formula, space group, system, experiment, theory, remark, result
neodymium vanadium germanide (NdVGe3), P63/mmc, (20-21) slab, -, DFT (PBEsol), -, E_vac − EF 3.94 eV
Ba2F2O2 (001), C2/m, -, -, r2SCAN+rVV10, about 0.9 eV less on a face of like energy, semi-local DFT electron affinity (EA) 1.27 eV; ionisation energy I at the semilocal level 5.09 eV
Fe4Co, I4/mmm, (112) surface, -, r2SCAN meta-GGA, -, E_vac − EF 4.23 eV
Ag2SeSnTe2, Cmc21, -, -, G0W0@r2SCAN, -, bandgap calculated with G0W0 0.37 eV
Gd8Nb7O32P, C2, -, -, r2SCAN meta-GGA, -, volume per atom 12.6 Å³/atom
intermetallic Zr5Al3, P63/mcm, -, Zr5Al3 (I4/mcm): formation enthalpy = -384 kJ/mol (Knudsen effusion), r2SCAN+rVV10, -, enthalpy of formation -0.39 eV atom⁻¹
lanthanum magnesium germanide (La4Mg7Ge6), C2/m, -, -, DFT (PBEsol), -, shear elastic modulus 43 GPa; Young modulus 105 GPa
hafnium titanium nitride (HfTiN), Imma, -, -, r2SCAN meta-GGA, -, density 9.44 g/cc; decomposition energy ΔEd (compound minus competing phases) 18 meV atom⁻¹; cohesive energy per atom 6.67 eV atom⁻¹; N(EF) 0.49 per eV per atom